Simulation summary

We ran LAK on the V<sub>Mg</sub><sup>×</sup> defect in tetragonal Mg<sub>2</sub>SiTe<sub>4</sub> in I-42m (56-atom simulation cell, with respect to the elemental phases) (remark: doubtful: it includes the strain energy of another functional's geometry) and found that its defect formation enthalpy ΔH<sub>f</sub> is 3.6 eV. When the (010) surface of GaAl2B2N5 in Imm2 (21.4 Å film) is calculated with DFT (r2SCAN), the γ<sub>surf</sub> is 3.0 J/m2. We ran DFT (LDA) on rhombohedral CaB<sub>2</sub>SnO<sub>6</sub> in R-3 and found that its volume per atom is 11 Å3/atom. Experimentally, it has a volume of 10.96 Å³/atom (diffraction). When a (110) film of PbO2 (about 9 Å thick, with Se for the outermost O) is calculated with DFT-PBEsol, the ionisation energy is 6.3 eV. We ran r2SCAN+D3(BJ) on the Na<sub>La</sub> defect in delafossite LaCuO<sub>2</sub> (site fraction 1/8) and found that its total spin magnetic moment of the cell is 2 μB and its largest local magnetic moment (spin contribution) is 0.174 μB. We ran hybrid DFT (HSE06) on a neutral Zn-on-Rh antisite in TaRhZn2 in P4mm (32-atom cell, from the pure elements) (remark: doubtful: it includes the strain energy of another functional's geometry) and found that its defect formation enthalpy ΔH<sub>f</sub> is 2.1 eV. When the Pb<sub>Li</sub> defect in tetragonal LiAg<sub>3</sub>Br<sub>4</sub> in I-42m (site fraction 1/4) is calculated with hybrid DFT (HSE06) (remark: doubtful: it includes the strain energy of another functional's geometry), the substitution energy is 4.1 eV. When the (010) surface plane of monoclinic Zr<sub>4</sub>Zn<sub>2</sub>S in C2/m (9.4 Å thin film) is calculated with DFT (r2SCAN), the mean nearest-neighbour distance is 2.511 Å, the height difference between the highest and lowest nuclei in the film is 7.969 Å and the minimum distance between any two atoms is 2.441 Å. When the (10-10) surface plane of hexagonal Sc<sub>3</sub>Ga<sub>4</sub>Ge<sub>2</sub> in P-62m (17.8 Å thin film) is calculated with DFT-PBEsol, the density of states within about 0.2 eV of the Fermi energy is 0.544 states/eV per atom. We ran DFT-PBEsol on tetragonal Rb<sub>2</sub>CdSnTe<sub>4</sub> in I-42m and found that its volume per atom is 35 Å3/atom. When the (100) surface plane of tetragonal Cs<sub>2</sub>NiCl<sub>5</sub> in I4mm (18.0 Å thin film) is calculated with HISS, the conduction band minimum below the vacuum level is 5.9 eV. We ran DFT (r2SCAN) on a freestanding sheet of In<sub>2</sub>Ga<sub>4</sub>Te<sub>3</sub>S<sub>3</sub> and found that its unit-cell edge length a is 3.945 Å, its lattice parameter b is 22.75 Å and its thickness between the outermost atoms is 5.564 Å. When K2SrZn2SeS3 in Cm is calculated with DFT-PBEsol, the m<sub>e</sub>* is 0.26 m₀. When the Nb<sub>Al</sub> defect in A15 Mo<sub>3</sub>Al (site fraction 1/8) is calculated with optB88-vdW (remark: doubtful: it includes the strain energy of another functional's geometry), the substitution energy is 1.5 eV. When the (101) surface plane of tetragonal TiNb<sub>4</sub>Mo<sub>5</sub> in P4/mmm (12.5 Å thin film) is calculated with DFT-PBEsol, the density of states within about 0.2 eV of the Fermi energy is 0.884 states/eV per atom. We ran DFT-PBEsol on tetragonal VPd<sub>12</sub>Ag<sub>3</sub> in P4/mmm and found that its density of states within about 0.4 eV of the Fermi energy is 0.992 states/eV per atom. We ran hybrid DFT (HSE06) on tetragonal NbRuRhAl in P4mm and found that its computed band-gap energy is 0.0 eV. When the (001) surface plane of monoclinic HfPd<sub>2</sub>Au<sub>6</sub> in C2/m (12.3 Å thin film) is calculated with DFT (r2SCAN), the mean nearest-neighbour distance is 2.820 Å, the height difference between the highest and lowest nuclei in the film is 10.32 Å and the minimum distance between any two atoms is 2.763 Å. We ran DFT (r2SCAN) on the (11-20) surface of PdSe in R3m (10.6 Å film) and found that its γ<sub>surf</sub> is 0.5 J/m2. When tetragonal Sn<sub>2</sub>SiGe<sub>3</sub> in I-4m2 is calculated with hybrid DFT (HSE06), the computed E<sub>g</sub> (direct) is 0.387 eV. When CdHg4SeSTe3 in Pm is calculated with PET-MAD-S 1.6 (machine-learned potential), the incompressibility is 41 GPa. When the V<sub>Co</sub><sup>×</sup> defect in rhombohedral CoTeS<sub>2</sub> in R-3m (28-atom simulation cell, with respect to the elemental phases) is calculated with DFT (r2SCAN), the defect formation enthalpy ΔH<sub>f</sub> is 1.9 eV. We ran DFT (LDA) on tetragonal SrIrSi in P4/nmm and found that its density of states within about 0.4 eV of the Fermi energy is 0.482 states/eV per atom. We ran hybrid DFT (HSE06) on Ga substituting for Ge (site 3 of 3) in La2Pt3AgGe4 in C222 (1 in 12) and found that its density of states within about 0.4 eV of the Fermi energy is 0.366 states/eV per atom. We ran hybrid DFT (HSE06) on trigonal Co<sub>3</sub>Pd<sub>2</sub> in P3m1 and found that its density of states within about 0.4 eV of the Fermi energy is 0.372 states/eV per atom, its spin polarization near E<sub>F</sub> is -39.10 % and its largest local magnetic moment (spin contribution) is 2.369 μB. When cubic Cs<sub>2</sub>KMoBr<sub>6</sub> in Fm-3m is calculated with DD-r2SCANH, the largest local magnetic moment (spin contribution) is 2.596 μB. We ran hybrid DFT (HSE06) on monoclinic Sc<sub>3</sub>Zn<sub>4</sub>Al<sub>2</sub> in C2/m and found that its computed band-gap energy is 0.0 eV. When Ga substituting for Al in LaIrAl in P-62m (16.7% Ga) is calculated with rSCAN, the density of states within about 0.4 eV of the Fermi energy is 0.651 states/eV per atom. We ran DFT-PBEsol on tetragonal WCu<sub>6</sub>Ni in P4/mmm and found that its unit-cell edge length a is 3.633 Å, its cell parameter along the c axis is 7.200 Å, its volumetric mass density is 10.90 g/cm^3, its mean nearest-neighbour distance is 2.524 Å and its average distance d<sub>avg</sub> from Cu to the 12 nearest atoms is 2.561 Å. We ran DFT (r2SCAN) on the Re<sub>Mn</sub> defect in orthorhombic Cs<sub>2</sub>LiMnO<sub>4</sub> in Cmc2<sub>1</sub> (site fraction 1/4) and found that its total spin magnetic moment of the cell is 6 μB and its largest local magnetic moment (spin contribution) is 1.552 μB. When the (101) surface plane of tetragonal TaNb<sub>2</sub>Si<sub>2</sub> in P4/mbm (12.3 Å thin film) is calculated with SOGGA (remark: doubtful: it includes the strain energy of another functional's geometry), the γ<sub>surf</sub> is 2.9 J/m2. We ran hybrid DFT (HSE06) on the H<sub>i</sub><sup>×</sup> defect in orthorhombic ordered Si<sub>0.5</sub>Sn<sub>0.5</sub> in Fmmm (32-site supercell, μ_Sn at the Sn-rich limit) (remark: doubtful: it includes the strain energy of another functional's geometry) and found that its defect formation enthalpy ΔH<sub>f</sub> is 0.9 eV.